PBE+D3(BJ) predicts that Va_O× (site 3 of 3) in a sheet of H2Al2SO3 (32 atoms per supercell) (remark: doubtful) has an electron affinity χ of 1.05 eV.
PBE predicts that L12-ordered PtFe3 (111) (10.6 Å thick film) has an electronic density of states near the Fermi level (within about 0.2 eV) of 1.230 states/eV per atom, a degree of spin polarisation around EF of -52.45 % and a maximum local spin moment of 2.776 Bohr magnetons.
LDA gives a two-dimensional structure of NiPtS2 (R3m, #160) (1-layer slab) (remark: doubtful) a WF of 5.42 eV.
PBE gives a (001)-oriented film of CoSi (approximately 9 Å thick, with Pd on the outermost Co sites) a ⟨dNN⟩ of 2.333 Å, a thickness t measured between outermost atomic centres of 7.894 Å and a distance from a substituent to the closest unsubstituted atom of the slab of 2.383 Å.
PBE predicts that CuSr2O3 (001) (Immm, #71) (6.3 Å thick film) (remark: doubtful) has an electronic density of states near the Fermi level (within about 0.2 eV) of 0.116 states/eV per atom.
HSE06@PBE predicts that PbCa2O4 (010) (Pbam, #55) (14.6 Å thick film) has an electron affinity χ of 3.24 eV.
PBE predicts that Ga_Si (site 2 of 3) in SiC (Imm2, #44) (substitution level 1/15) (remark: doubtful) has an average distance from the impurity site to the 3 nearest atoms of 2.092 Å.
r²SCAN predicts that the (110) facet of gray tin (Sn) (slab thickness 9.4 Å, H-passivated) has an IP of 4.73 eV.
SCAN gives a two-dimensional structure of Janus SnSSe (P3m1, #156) (1-layer slab) (remark: doubtful) an electron affinity χ of 5.42 eV.
r²SCAN gives L10 NiFe (P4/mmm) an electronic density of states near the Fermi level (within about 0.2 eV) of 0.566 states/eV per atom, a mean carrier speed at the Fermi energy of 5.370 10⁵ m/s, a degree of spin polarisation around EF of -51.21 % and a maximum local spin moment of 2.831 Bohr magnetons. In experiments on Fe0.5Ni0.5 (alloy, Fm-3m), the ordered moment is 2.54 μB (single crystal, for Fe, 300 K, disordered, neutron scattering).
PBE+D3(BJ) gives Cd3Se2Te (10-10) (P63mc, #186) (11.4 Å thick film) an IP of 5.31 eV.
r2SCANh predicts that Sc3PO7 (R3m, #160) has a calculated largest eigenvalue gap in the neighborhood of the Fermi level of 6.349 eV and a calculated electronic gap between occupied and empty levels of 6.349 eV.
PBE+D3(BJ) predicts that a two-dimensional structure of δ-GaSe (layer count 2) has an IP of 5.49 eV. In the lab, GaSe (phase not stated) shows an ionisation energy of 5.4 eV.
PBEsol gives the (010) surface of CuGaSeTe (Cc) (12.3 Å film) an electron affinity χ of 4.04 eV.
PBEsol gives Si3GeN4O2 (P1, #1) a mixing enthalpy with respect to Cmc21 Ge2N2O and Cmc21 Si2N2O of 1.695 meV per atom.
LDA predicts that GeO2 (001) (Pa-3, #205) (4.8 Å thick film) has an electron affinity χ of 6.70 eV.
PBE predicts that ordered TaGa0.5Al0.5 (110) (Pmmm, #47) (9.3 Å thick film) has a calculated band-gap energy of 0.00 eV.
PBEsol gives orthorhombic MgGeN2 (010) (6.6 Å thick film) a specific surface energy of 1.78 J/m2.
PBEsol gives D03-ordered AlFe3 (110) (8.0 Å thick film) a WF of 4.82 eV.
rVV10 predicts that TiS3 (P21/m, #11) has an average volume per atom of 19.1 A^3/atom. In experiments on it, the volume is 18.12 Å³/atom (293 K, diffraction).
r²SCAN predicts that N substituting for O (3-fold site) in LaTi2BiO6 (R32) (1 in 18) has a substitution energy E_sub of 2.18 eV.
PBEsol gives L10 PtCo (P4/mmm, #123) an electronic density of states near the Fermi level (within about 0.4 eV) of 1.124 states/eV per atom, a degree of spin polarisation around EF of -59.88 % and a maximum local spin moment of 1.948 Bohr magnetons. Experimentally, it has an ordered moment of 1.7 μB (for Co, on a powder).
r2SCAN+SOC predicts that WMoN2 (P3m1) has an electronic density of states near the Fermi level (within about 0.4 eV) of 0.626 states/eV per atom.
r2SCAN+D3(BJ) predicts that a two-dimensional structure of Bi2Sb2SeS5 (remark: doubtful) has an electron affinity χ of 5.22 eV.
PET-OMat-S+D3(BJ) (machine-learned potential) predicts that In3Al3As2PBi3 (Cm, #8) has a B0 of 49 GPa.
r²SCAN predicts that N_C in α-Ti3C2Si (doped with 25% nitrogen) has an a-axis length of 3.049 Å, a c of 17.67 Å, an average distance from the impurity site to the 6 nearest atoms of 2.127 Å and a ΔV_atom/V_atom of -1.554 %.
r2SCAN+D3(BJ) gives a sheet of SnSTe (P3m1) (2 layers) a ⟨dNN⟩ of 2.727 Å, a thickness t measured between outermost atomic centres of 9.286 Å and a mean interlayer distance of 5.916 Å.
LDA gives 2H-SnS2 (P-3m1, #164) a calculated direct band gap of 1.466 eV. When it is measured, the smallest direct gap is 2.88 eV (CdI2 type, single crystal, forbidden direct transitions, optical absorption).
PBE predicts that a (001)-oriented film of MoCaO4 (approximately 8 Å thick, with S on the outermost O sites) has an electron affinity χ of 4.99 eV.
PET-OMAD-S+D3(BJ) (machine-learned potential) predicts that K3CsSe5S (P1, #1) has a shear modulus (VRH average) of 12.43 GPa, a modulus of elasticity (Hill average) of 31.56 GPa, a maximum zone-centre vibrational frequency of the computational cell of 340.1 cm-1, a mixing enthalpy with respect to Cm CsK3Se6 and Cm CsK3S6 of -1.189 meV per atom, a Poisson's ratio (Hill) of 0.270 and a polycrystalline P-wave velocity of 3.132 km/s.
LDA predicts that Va_Te× (site 2 of 4) in GeBi4Te7 (P-3m1, #164) (36-atom simulation cell, with respect to the elemental phases) (remark: doubtful: it includes the strain energy of another functional's geometry) has a formation energy E_f of 2.51 eV.
revPBE predicts that AlMn2Sb (001) (P21, #4) (14.8 Å thick film) has a magnetization M of 1.31 μB per atom.